When ordered Ge0.25Si0.75 [P3m1, #156] (-1.5% uniaxial strain along [0001]) is calculated with GFN1-xTB (tight binding), the computed E_g is 0.34 eV.
We ran HSE06@PBE on ordered In0.5Al0.5P [P-4m2, #115] (on the lattice of GaAlP2) and found that its computed E_g is 2.05 eV. Experiment gives In0.5Al0.5P (alloy, F-43m) a smallest direct gap of 2.69 eV (film, 5 K).
We ran PBE0@PBE on ordered Ga0.5Al0.5N [R3m, #160] (+1.6% biaxial strain in the (0001) plane) and found that its computed E_g is 4.47 eV.
We ran PBEsol on B2 RuAl [Pm-3m] (at 10 GPa) and found that its computed E_g is 0.00 eV. In experiments on RuAl (Pm-3m) at ambient pressure, the band gap is 0 eV (metallic, no gap).
When Sn2NiPd [P-3m1, #164] is calculated with optB86b-vdW, the computed E_g is 0.00 eV.
When InGa2N3 [I-4m2, #119] is calculated with optB88-vdW, the computed E_g is 0.54 eV.
We ran GW (G0W0 from PBE) on zinc blende BP [F-43m, #216] (at 10 GPa) and found that its computed E_g is 1.88 eV. In the lab, BP (F-43m) at ambient pressure shows a band gap of 2.0 eV (298 K).
We ran GW (G0W0 from PBE) on β-Li3Sb (+1.6% uniaxial strain along [110]) and found that its computed E_g is 1.30 eV. When unstrained Li3Sb (β, Fm-3m) is measured, the band gap is 1.25 eV.
We ran LDA on WB [P-6m2, #187] and found that its computed E_g is 0.00 eV. When WB (Cmcm) is measured, the band gap is 0 eV (a metal, no gap).
We ran HSE06@PBE on cristobalite-type BPO4 (+1.5% biaxial strain in the (001) plane) and found that its computed E_g is 9.50 eV.
We ran B3LYP on ScAlN2 [P4/mmm] and found that its computed E_g is 2.29 eV.
We ran PBEsol on Mo (+4.5% shear strain between [001] and [110]) and found that its computed E_g is 0.00 eV. Experimentally, unstrained Mo (Im-3m) has a band gap of 0 eV (a metal, no gap).
We ran PBE0@PBE on sinoite (Si2N2O) (+1% uniaxial strain along [010]) and found that its computed E_g is 7.23 eV.
We ran PBE on cubic TaC (+1% biaxial strain in the (001) plane) and found that its computed E_g is 0.00 eV.
We ran BLYP on Mo3Ti2 [R-3m, #166] and found that its computed E_g is 0.00 eV.
When CsCl-type AlCo is calculated with vdW-DF, the computed E_g is 0.00 eV. In experiments on AlCo (Pm-3m), the band gap is 0 eV (metallic, no gap).
When Li2HCl [P4/mmm, #123] is calculated with PBE+D3(BJ), the computed E_g is 4.27 eV.
When 2H-Si (+0.75% shear strain between [1-100] and [11-20]) is calculated with GW (G0W0 from PBE), the computed E_g is 0.81 eV. Experiment gives unstrained Si (4-layer polytype, P63/mmc) a band gap of 1.2 eV (optical transmission).
When CsRbO6Br2 [R3m] is calculated with WC, the computed E_g is 3.34 eV.
We ran PBE on TiZrMoN3 [I4mm, #107] (on the lattice of HfZrTiN3) and found that its computed E_g is 0.00 eV.
When wurtzite ZnSe [P63mc, #186] is calculated with PBE, the computed E_g is 1.18 eV. Measurements on it find a band gap of 2.79 eV (wurtzite, 300 K, direct).
We ran PBE on ordered In0.5Sc0.5N [P-4m2, #115] (on the lattice of InGaN2) and found that its computed E_g is 1.53 eV.
We ran GW (G0W0 from PBE) on AlB2As3 [I-4m2, #119] and found that its computed E_g is 1.23 eV.
We ran PBE on Y2C [R-3m] (at 1.5 GPa) and found that its computed E_g is 0.00 eV. In experiments on Y2C (R-3m) at ambient pressure, the band gap is 0 eV (metallic, no gap).
We ran HSE06 on antifluorite Rb2S (-1.2% biaxial strain in the (110) plane) and found that its computed E_g is 3.05 eV.
We ran HSE06 on tetragonal TiPbO3 [P4mm, #99] (at 5 GPa) and found that its computed E_g is 2.76 eV.
When AlSb (at 2 GPa) is calculated with GW (G0W0 from PBE), the computed E_g is 1.66 eV. When AlSb (zincblende, F-43m) at ambient pressure is measured, the band gap is 1.6 eV (0 K).
We ran HSE06@PBE on LaSCl [P4/nmm, #129] and found that its computed E_g is 4.39 eV.
When cubic Mg2Si (-1.2% uniaxial strain along [111]) is calculated with PBE (remark: doubtful: the gap is so narrow that the bands may be crossed or inverted), the computed E_g is 0.12 eV. In experiments on unstrained Mg2Si (antifluorite, Fm-3m), the band gap is 0.78 eV.
We ran GW (G0W0 from PBEsol) on zinc blende BeS and found that its computed E_g is 4.25 eV. Measurements on BeS (F-43m) find a band gap of 5.5 eV.
We ran HSE06 on ordered LiZnAs0.25P0.75 [P-43m, #215] and found that its computed E_g is 1.59 eV.
When TiN (at 5 GPa) is calculated with WC, the computed E_g is 0.00 eV. When TiN (rock-salt (B1), Fm-3m) at ambient pressure is measured, the band gap is 0 eV (a metal, no gap).